With r2SCAN, we obtain for Pd3PtPb4 [Pm, monoclinic] (cell parameters taken from Pd3PtSn4) a mean nearest-neighbor separation of 2.688 Å and a ⟨d⟩ from the Pb site to its 6 NNs of 2.754 Å.
With HSE06+BSE, we obtain for Cs2RbI3 [P-3m1, trigonal] an E_b^exc of the direct-exciton ground state of 0.754 eV, an E_opt (first bright exciton) of 4.061 eV and an index of refraction at 589 nm (excitons included) of 1.890.
Calculations on HfZrCr2Mo2 [Imm2, orthorhombic] with HSE03 yield a calculated energy gap of 0.00 eV.
With LDA, we obtain for La2BiSb [P4/mmm, tetragonal] (remark: without LO-TO splitting) a maximum zone-center phonon frequency (no LO-TO splitting) of 135 cm^-1.
Calculations on Co2CuAl [Fm-3m, cubic] (cell parameters taken from Rh2CuAl) with r2SCAN-L yield a DOS within ~0.2 eV of E_F of 1.335 states/eV per atom, an average Fermi velocity of 2.416 10⁵ m/s, a DOS spin polarization near E_F of -64.45 % and a largest atomic spin magnetic moment of 1.224 μB.
Calculations on Zr2RuZn [P4/mmm, tetragonal] with PBEsol yield a mean atomic volume of 17.4 Å3/atom.
Calculations on MgBePb2As4 [I-4, tetragonal] with SCAN0 yield a calculated energy gap of 0.98 eV.
With r2SCANh, we obtain for CuAu-ordered Ga2PAs a calculated lowest direct bandgap of 2.069 eV. Experiment gives GaP0.5As0.5 (alloy, F-43m) a smallest direct gap of 2.04 eV (polycrystal, 1e+17 carriers per cm³, 300 K, electroreflectance).
With optB86b-vdW, we obtain for SiSbSe3 [R-3, rhombohedral] a mean atomic volume of 26.3 Å3/atom.
With sX-LDA, we obtain for LaLuSi2O7 [C2, monoclinic] a calculated energy gap of 6.08 eV.
Calculations on MnGaSi [I4/mmm, tetragonal] (-1% equibiaxial strain in (001)) with PBEsol+DMFT yield a largest long-lived d-shell local moment in the paramagnetic state of 0.283 μB, a max. instantaneous d moment of 1.810 μB and a quasiparticle mass enhancement factor m*/m_b of 1.293.
Calculations on Rh2Sb [P63/mmc, hexagonal] with HSE06 yield a DOS within ~0.2 eV of E_F of 0.439 states/eV per atom.
With DD-RSH-CAM, we obtain for wurtzite ZnS [P63mc] (-2.4% uniaxial strain along [11-20]) a calculated energy gap of 3.93 eV. As measured, unstrained ZnS (2H, P63mc) has a band gap of 3.91 eV (2 K, gap at Gamma).
With r2SCAN+D4, we obtain for CuSeO3 [P-1, triclinic] (under 2 GPa) (remark: not the ground state) a largest atomic spin magnetic moment of 0.672 μB. Measurements on CuSeO3 (monoclinic, P21/c) at ambient pressure find an ordered moment of 0.46 μB (for Cu, 1.5 K, neutron diffraction).
With HSE06, we obtain for V2Co [I4/mcm] (on the lattice of Ta2Co) a calculated energy gap of 0.00 eV.
With rVV10, we obtain for In4SeS3 [Pm, monoclinic] (remark: doubtful: the gap is so narrow that the bands may be inverted) a direction-averaged hole mass m_h (harmonic mean) of 0.101 m_0.
With r2SCAN, we obtain for Ga2TeSe [R-3m] (+3% shear strain between [11-20] and [1-100]) a DOS within ~0.2 eV of E_F of 0.405 states/eV per atom, an average Fermi velocity of 9.307 10⁵ m/s, a strain energy per atom of 1.903 meV atom⁻¹ and a τ of 0.790 GPa.
Calculations on AsTeCl [P63mc] with rev-vdW-DF2 yield a direction-averaged hole mass m_h (harmonic mean) of 0.680 m_0, a modulus of rigidity (Hill average) of 17.98 GPa, a Hill-averaged Young's modulus of 44.91 GPa, a C11 of 71.63 GPa and a C12 of 22.43 GPa.
With r2SCAN, we obtain for CuAgCoBr4 [I-4, tetragonal] (uniaxial strain ∥ [110]: -1.5%) a lowest optical phonon frequency at Γ (imaginary shown as negative) of 34.34 cm^-1.
With PBEsol, we obtain for K4ZnSb2 [R-3m, rhombohedral] a lowest optical phonon frequency at Γ (imaginary shown as negative) of 24.99 cm^-1.
With PBEsol, we obtain for AgCoZnGa [F-43m, cubic] (cell parameters taken from IrCoZnGa) a calculated energy gap of 0.00 eV.
Calculations on Mg2Cd3Se3Te2 [R3m, rhombohedral] (uniaxial strain ∥ [0001]: -3.6%) with r2SCAN (remark: without LO-TO splitting) yield a maximum zone-center phonon frequency (no LO-TO splitting) of 319 cm^-1.
Calculations on MgPtPdGa [Pmmm] with mBEEF yield a formation enthalpy of -0.85 eV per atom.
Calculations on monoclinic NiP2 [C2/c] with PBEsol yield a bulk modulus K of 121 GPa.
With rVV10, we obtain for WTlOI3Br [Cm, monoclinic] a bulk modulus K of 31 GPa.
Calculations on SrCaAu2 [Fm-3m] with HSE06 yield a bulk modulus K of 42 GPa.
Calculations on 3R-MoSe2 [R3m] (-3% uniaxial strain along [11-20]) with r2SCAN+D3(BJ) yield a strain energy per atom of 10.86 meV atom⁻¹ and a σ_uniaxial (tensile > 0) of -5.835 GPa.
With AM05, we obtain for zinc-blende CuBr (under 1.5 GPa) a calculated energy gap of 0.52 eV. Experiment gives CuBr (F-43m) at ambient pressure a band gap of 3.08 eV.
Calculations on LiCu2Sb2 [I4/mmm, tetragonal] with PET-OMat-S (machine-learned potential) yield a formation enthalpy of -0.05 eV per atom.
Calculations on SrZn2GaSi [I4mm, tetragonal] with MS0 yield a DOS within ~0.2 eV of E_F of 0.236 states/eV per atom.
With GW (G0W0 from r2SCAN), we obtain for SnCl2 [C2/m] a calculated lowest direct bandgap of 3.734 eV. Experiment gives SnCl2 (Pnma) a band gap of 3.9 eV.
Calculations on Rb2LiIrI6 [P-3m1, trigonal] with r2SCAN (remark: without LO-TO splitting) yield a maximum zone-center phonon frequency (no LO-TO splitting) of 228 cm^-1.